Simulation summary

- Sn3Ge7 (tin germanide) (Cm, #8), neutral germanium-on-tin antisite (Ge_Sn) (site 1 of 3), Sn-rich environment, 30 atoms per supercell: PET-OMat-S (machine-learned potential) formation energy E_f -0.36 eV
- cubic double perovskite Ba2YNbO6(1 1 0) surface, 11.9 Å thick layer: DFT (PBEsol) IP 5.28 eV
- In2AlAs2Sb (P3m1, #156): DFT (PBEsol) enthalpy of formation -0.16 eV/atom
- Ge3C (P3m1), neutral Ge vacancy (site 4 of 6), 32-atom cell, Ge-rich: DFT (PBEsol) (remark: doubtful) formation energy E_f -0.45 eV
- Mo(1 1 0) surface (Im-3m, #229), 11.1 Å thick layer: r2SCAN+D3(BJ)-ATM+SOC workfunction 4.52 eV; vs experiment: work function 4.95 eV ((110) face)
- Ge3Si (P-3m1, #164): DFT (PBE) a 4.013 angstrom, length of lattice vector c 13.16 angstrom
- Y2TaNbO8 (yttrium tantalum niobium oxide) (P2, #3), neutral oxygen vacancy (V_O) (site 2 of 4), 24-atom simulation cell: HSE06@PBE theoretical largest spacing between adjacent energy levels near the Fermi level 3.598 eV, theoretical HOMO-LUMO gap 1.846 eV
- Pt-Ag-Cu-Zn compound PtAgCuZn (Pmm2, #25), (1 1 0) surface plane, 8.9 Å thick layer: r2SCAN meta-GGA electronic density of states near the Fermi level (within about 0.2 eV) 0.336 states/eV per atom